Calculated properties

Crystal & Space group & expt. & Theory & Volume [Å³ per atom] \\
\hline
Al3AsP2 & Cc & - & GGA-PBEsol & 21 \\
Mg2ZrTiO6 & R3 & - & GGA-PBEsol & 11 \\
Zr$_{3}$Sc$_{3}$Sn$_{2}$ & Fmmm & - & GGA-PBEsol & 22 \\
Ir$_{4}$Pt$_{4}$Cu$_{3}$Ni$_{3}$ & P1 & - & r²SCAN & 13 \\
Pb$_{2}$Sn$_{4}$S$_{4}$TeSe & Cm & - & r²SCAN & 30 \\
Rb$_{2}$Au$_{6}$SnSi & R3m & - & r²SCAN & 26 \\
Cd$_{3}$ZnO$_{4}$ & Cmmm & - & BLYP+D3 & 13 \\
SrN6 & Fddd & - & HSE06 & 15 \\
MnAsS4 & C2/m & - & rVV10 & 20 \\
ThPbI$_{6}$ & P$\bar{3}$1c & - & r²SCAN & 46 \\
CdS & R3m & CdS (F-43m): volume = 24.81 Å³/atom (diffraction) & PET-OMat-S (machine-learned potential) & 26 \\
Y$_{5}$AgIn$_{4}$ & P4/mmm & - & r2SCAN+SOC & 26 \\
Ag5Cu3 & I4mm & - & MACE-MPA-0 (machine-learned potential) & 16 \\
Ca$_{4}$Mg$_{2}$Co$_{3}$Rh & C2 & - & GGA-PBEsol & 20 \\
Y$_{2}$Si$_{3}$Ge$_{3}$ & C2/m & - & GGA-PBEsol & 19 \\
Mn4CuAl5 & P4/mmm & - & GGA-PBEsol & 13 \\